Computed values

Crystal	Symmetry	System	Functional	Remark	Result	experiment
TiGe (titanium germanide)	P213, #198	using the CrGe cell parameters	BEEF-vdW	-	DOS within ~0.2 eV of E_F 0.803 states/eV per atom	-
Ba2BiNbO6	R-3	-2% biaxial strain in the (0001) plane	MS1	-	V/N 15.6 Å³/atom	-
PbSiC	P-3m1	-	r2SCAN	-	V/N 21.5 Å³/atom	-
FeCuZn6	P4/mmm	-	SevenNet-0 (machine-learned potential)	not the ground state	ΔE_f -0.02 eV atom⁻¹	-
Ba4Ge3O10	I4/mmm, #139	-	PBEsol	-	conduction-band effective mass 0.26 m0	-
ZrHfSe2Te2	P-3m1, #164	ε_biax = +1% in the (0001) plane	r²SCAN+D3(BJ)	-	DOS within ~0.2 eV of E_F 0.192 states/eV per atom; ΔE vs. the undeformed cell 2.030 meV atom⁻¹; ⟨σ_∥⟩ (tension positive) 1.036 GPa	-
In2AlGaSe4 (indium aluminum gallium selenide)	P1, #1	-	LDA	-	ΔE_f -0.55 eV atom⁻¹	-
Ga5P2AsBi2	C2, #5	-	HSE06	-	ΔE_f -0.26 eV atom⁻¹	-
Al4Sn2TeS	I-4	-	PBEsol	doubtful	hole effective mass (harmonic mean over directions) 0.505 m0	-
GaAlN2 (gallium aluminum nitride)	Pmmn, #59	-	GW (G0W0@HSE06)	-	computed band gap 3.98 eV	-
aluminum arsenide	P42/mnm, #136	-	PBEsol	-	computed lowest direct band-gap energy E_dir 1.527 eV	AlAs (zinc blende, F-43m): smallest direct gap 3.03 eV (300 K)
Mg2Pd3Sb	P-3m1	-	r2SCAN	-	minimum optical phonon frequency ω_min at the Γ point (imaginary modes negative) 69.36 cm⁻¹	-
Mg3CdSTe3	R3m, #160	-	r²SCAN+rVV10	doubtful	hole effective mass (harmonic mean over directions) 0.430 m0	-
Al5P3As2	R3m, #160	(0001) plane strained biaxially by +2.4%, remaining dimensions unchanged	SCAN0	-	computed band gap 2.99 eV	-
CsVP2 (cesium vanadium phosphide)	Fd-3m, #227	-	PBEsol	-	ΔE_f -0.32 eV atom⁻¹	-
IrPdO4	Cmmm	-	HSE06	-	minimum optical phonon frequency ω_min at the Γ point (imaginary modes negative) 83.33 cm⁻¹	-
SrRu2O6 (strontium ruthenium oxide)	P-31m, #162	ε_biax = -4.5% in the (0001) plane	PBE0	doubtful	computed lowest direct band-gap energy E_dir 1.173 eV	unstrained SrRu2O6 (P-31m): band gap 0.4 eV (single crystal, 10 K, Ru L3 RIXS)
Ba3ZnO4 (barium zinc oxide)	R-3c, #167	-	LDA	-	conduction-band effective mass 0.87 m0	-
YPtNi intermetallic	Imma, #74	-	PBEsol	-	minimum optical phonon frequency ω_min at the Γ point (imaginary modes negative) 65.70 cm⁻¹; dimensionless electron–phonon coupling λ_el-ph 0.195; electronic mean free path at room temperature 8.438 nm	-
ZrNbSe4 (zirconium niobium selenide)	P2/m, #10	-	LDA	-	DOS within ~0.2 eV of E_F 0.450 states/eV per atom	-
15R-silicon carbide	R3m, #160	(11-20) plane strained biaxially by +1.6%, remaining dimensions unchanged	DD-PBE0	-	computed lowest direct band-gap energy E_dir 4.204 eV	unstrained SiC (3C, F-43m): smallest direct gap 6.0 eV (298 K)
Cd3Sb2	P-3m1	-	PET-MAD-S 1.6 (machine-learned potential)	-	ΔE_f -0.04 eV atom⁻¹	Cd3Sb2 (phase not stated): formation enthalpy -4 kcal/mol (298 K)
GaIn2P2As	I-4m2, #119	ε_biax = +3% in the (001) plane	PET-MAD-S 1.6+D3(BJ) (machine-learned potential)	-	lattice thermal conductivity at room temperature, averaged over x, y and z 20.63 W m⁻¹ K⁻¹; in-plane (⊥ c) lattice thermal conductivity at room temperature 23.26 W m⁻¹ K⁻¹; average lattice thermal conductivity of the isotopically pure crystal at room temperature 20.75 W m⁻¹ K⁻¹	-
Ti3Ag2NiGaAl2	Amm2	-	BLYP	-	DOS within ~0.2 eV of E_F 0.763 states/eV per atom	-